{"formula": "NaLuBi2O6", "sg": "R3", "xc": "r2SCAN+D3(BJ)-ATM", "lowest optical phonon at the zone centre (negative if imaginary) [cm⁻¹]": 108.3}
{"formula": "Sn₃Pb₃S₄Se₂", "sg": "P3m1", "case": "+2% uniaxial strain along [0001]", "xc": "HSE06", "theoretical band gap [eV]": 0.6}
{"formula": "Zn₂GeO₄", "sg": "I4̄2m", "xc": "PBEsol", "lowest optical phonon at the zone centre (negative if imaginary) [cm⁻¹]": 133.8, "mean electronic relative permittivity": 3.710, "long-wavelength refractive index (mean over directions)": 1.926, "birefringence (extraordinary less ordinary index)": 0.022, "measured": "Zn2GeO4 (R-3): refractive index = 1.769 (at 589 nm, middle principal value)"}
{"formula": "B11 TiAu", "sg": "P4/nmm", "case": "+1.6% uniaxial strain along [001]", "xc": "HISS", "density of states within about 0.2 eV of the Fermi level [states/eV per atom]": 0.342, "mean Fermi velocity [10⁵ m/s]": 6.496}
{"formula": "Cd₄SSe₃", "sg": "Pmn2₁", "xc": "PET-OMAD-S (machine-learned potential)", "volume [Å³ per atom]": 27}
{"formula": "AuBa₄", "sg": "Pm3̄m", "xc": "vdW-DF-C09", "remark": "without LO-TO splitting", "top optical phonon [cm⁻¹]": 134}
{"formula": "Ag₂AlYSr₂Se₆", "sg": "Cm", "xc": "PBEsol", "bulk modulus [GPa]": 57}
{"formula": "BaZn2O3", "sg": "Immm", "xc": "r2SCAN", "mean electron mass [electron masses]": 0.32}
{"formula": "PdV", "sg": "P4/mmm", "xc": "PBEsol", "bulk modulus [GPa]": 223}
{"formula": "Ga₂AlCu₃S₆", "sg": "C2/m", "xc": "LDA", "energy of formation [eV per atom]": -0.6}
{"formula": "β-BeO", "case": "-1% uniaxial strain along [110]", "xc": "HSE06", "volume [Å³ per atom]": 7, "measured": "unstrained BeO (P42/mnm): volume = 6.97 Å³/atom (diffraction)"}
{"formula": "CuNiLa₂C", "sg": "P4/mmm", "xc": "HISS", "remark": "doubtful: a missing or small moment may come from starting with too little spin, or none", "density of states within about 0.2 eV of the Fermi level [states/eV per atom]": 0.640}
{"formula": "In₂O₃", "sg": "Pbcn", "case": "-1.5% uniaxial strain along [010]", "xc": "HSE06", "theoretical smallest direct gap [eV]": 2.553, "measured": "unstrained In2O3 (cubic, Ia-3): band gap = 2.8 eV"}
{"formula": "WB2", "sg": "Pmmn", "xc": "WC", "density of states within about 0.2 eV of the Fermi level [states/eV per atom]": 0.153}
{"formula": "rock-salt ZnO", "sg": "Fm-3m", "xc": "LDA", "volume [Å³ per atom]": 9, "measured": "ZnO (P63mc): volume = 11.90 Å³/atom (298 K, diffraction)"}
{"formula": "NaCdAs", "sg": "F-43m", "xc": "r2SCAN", "lattice constant a [Å]": 6.545, "density [g/cm³]": 4.984, "mean distance to the nearest neighbour [Å]": 2.834}